At the HSE06 hybrid DFT level, Cl5 K1 Pb2 [P2_1/c, #14] (remark: it relaxed far from the starting structure) shows an E_form of -1.46 eV atom⁻¹.
At the BEEF-vdW level, Eu1 Ge1 K1 S4 [P2_1, #4] shows an E_form of -1.14 eV atom⁻¹.
At the vdW-DF3-opt2 level, monoclinic WO3 [P2_1/c, #14] shows an E_form of -2.31 eV atom⁻¹. As measured, it has a formation enthalpy of -201.45 kcal/mol (298 K, yellow form).
At the r²SCAN0 level, Ce1 In5 Rh1 [P4/mmm, #123] shows an E_form of -0.75 eV atom⁻¹.
At the optB86b-vdW level, Heusler Co2VGa shows an E_form of -0.31 eV atom⁻¹. In the lab, it shows a formation enthalpy of -0.2943 eV/atom (powder, 298 K, high-temperature direct synthesis calorimetry).
According to revPBE, As3 Rh1 [Im-3, #204] has an E_form of -0.38 eV atom⁻¹.
According to DFT (PBEsol), GdMnO3 [Pnma] has an E_form of -2.66 eV atom⁻¹.
According to vdW-DF-cx, Cu12 S13 Sb4 [I-43m, #217] has an E_form of -0.25 eV atom⁻¹. Experiment gives it a formation enthalpy of -929 kJ/mol (at 298 K, by electromotive force measurements).